First-principles data

## SrIrGaO6 (P312)
r²SCAN results
remark: doubtful: the average over energy may be far from the value at the Fermi level itself, and can even change the other way
DOS near E<sub>F</sub> (about ±0.2 eV): 0.702 states/eV per atom

## Ag<sub>2</sub>SnSTe<sub>2</sub> (P3m1, #156)
MACE-MPA-0 (machine-learned potential) results
remark: without LO-TO splitting
maximum zone-center phonon frequency (no LO-TO splitting): 181 cm-1

## Nb<sub>3</sub>Ag<sub>2</sub> (P6<sub>3</sub>/mmc, #194)
GGA-PBEsol results
DOS near E<sub>F</sub> (about ±0.2 eV): 0.812 states/eV per atom

## Mg<sub>2</sub>Ge<sub>2</sub>Sb<sub>3</sub>P (C2, #5)
GGA-PBEsol results
mean atomic volume: 28.5 A^3/atom

## Sc4ZrAu (P4/mmm)
GGA-PBEsol results
theoretical band-gap energy: 0.00 eV

## Ru<sub>2</sub>AlB<sub>2</sub> (Cmmm, #65)
TM results
remark: doubtful: it includes the strain energy of another functional's geometry
formation energy from the elements: -0.39 eV/atom

## Sc<sub>4</sub>CoPd<sub>2</sub>Zn (R-3m, #166)
optPBE-vdW results
mean atomic volume: 17.7 A^3/atom

## Ag<sub>5</sub>Pd<sub>3</sub> (P2/m, #10), keeping the Ag<sub>5</sub>Cu<sub>3</sub> lattice
N12 results
DOS near E<sub>F</sub> (about ±0.2 eV): 0.353 states/eV per atom

## La4Ir3Ge (Pmm2), at 6 GPa
vdW-DF-C09 results
DOS near E<sub>F</sub> (about ±0.2 eV): 0.543 states/eV per atom

## Ag3AsO4 (R3c), +0.5% uniaxial strain along [11-20]
GGA-PBEsol results
remark: doubtful: the gap is so narrow that the bands may be crossed or inverted
theoretical band-gap energy: 0.10 eV
measured: unstrained Ag3AsO4 (P-43n): band gap 1.55 eV (powder, diffuse reflectance)

## RbSr<sub>2</sub>BiO<sub>5</sub> (Immm, #71)
HSE results
remark: doubtful
hole effective mass m<sub>h</sub>* harmonically averaged over directions: 2.576 mₑ

## UNiSb (P6<sub>3</sub>/mmc, #194)
DFT-LDA results
net magnetization: 0.56 μB/atom

## Pd<sub>3</sub>Pt<sub>2</sub>Fe<sub>3</sub> (R-3m, #166)
EAM (force field) results
remark: not the ground state; without LO-TO splitting
maximum zone-center phonon frequency (no LO-TO splitting): 259 cm-1

## Ti<sub>4</sub>Pd<sub>4</sub>Cu<sub>4</sub>Ga<sub>2</sub>AlIn (I-42m, #121), keeping the Zr<sub>4</sub>Pd<sub>4</sub>Cu<sub>4</sub>Ga<sub>2</sub>AlIn lattice
GGA-PBEsol results
DOS near E<sub>F</sub> (about ±0.4 eV): 0.540 states/eV per atom

## O (P4<sub>1</sub>2<sub>1</sub>2, #92), under 2 GPa
rVV10 results
remark: doubtful
mean atomic volume: 14.3 A^3/atom

## TaW2Al (Fm-3m)
DFT-LDA results
remark: doubtful: it includes the strain energy of another functional's geometry
formation energy from the elements: 0.14 eV/atom

## MgLa2VO6 (R-3)
r²SCAN results
length of lattice vector a: 5.570 Å
lattice parameter c: 13.26 Å
density: 6.280 g/cm3
mean nearest-neighbour (NN) spacing: 2.039 Å

## Pt<sub>3</sub>Ni<sub>4</sub>Cu (I4/mmm, #139), under 5 GPa
rVV10 results
DOS near E<sub>F</sub> (about ±0.2 eV): 1.534 states/eV per atom
spin polarization near the Fermi level: -54.63 %
largest on-site spin moment: 0.660 μB
orbital magnetic moment of the most magnetic element: 0.027 μB

## Cd<sub>2</sub>Hg<sub>3</sub>ZnS<sub>6</sub> (P3m1, #156)
r²SCAN results
formation energy from the elements: -0.54 eV/atom

## C<sub>16</sub>H<sub>11</sub>ClO (P1, #1), uniaxial strain ε = +1.5% along [010]
rVV10 results
remark: doubtful
effective mass of electrons: 6.61 mₑ

## Sr<sub>2</sub>HfPtO<sub>6</sub> (Fm-3m, #225)
r²SCAN results
lowest photon energy hν with α ≥ 10 μm⁻¹: 4.122 eV
reflectance at 589 nm: 16.09 %
n(589 nm): 2.340
Im(ñ) at 589 nm: 0.000
n(193 nm): 2.466
Im(ñ) at 193 nm: 1.258

## MgPt<sub>5</sub>P (P4/mmm, #123)
WC results
DOS near E<sub>F</sub> (about ±0.2 eV): 0.433 states/eV per atom

## C<sub>6</sub>H<sub>11</sub>I<sub>3</sub>N<sub>2</sub>O (P2<sub>1</sub>/c, #14)
GGA-PBEsol results
length of lattice vector a: 7.379 Å
unit cell dimension b: 15.22 Å
lattice parameter c: 11.62 Å
density: 2.601 g/cm3
mean nearest-neighbour (NN) spacing: 1.343 Å
lattice parameter β (conventional cell): 96.43 degrees
measured: a = 7.165, b = 15.559, c = 11.32 Å (single crystal, 150 K, single-crystal X-ray diffraction, on the paper's own axes)

## Ag<sub>6</sub>SeO<sub>6</sub> (R-3, #148), keeping the Ag<sub>6</sub>TeO<sub>6</sub> lattice
HSE results
theoretical band-gap energy: 0.80 eV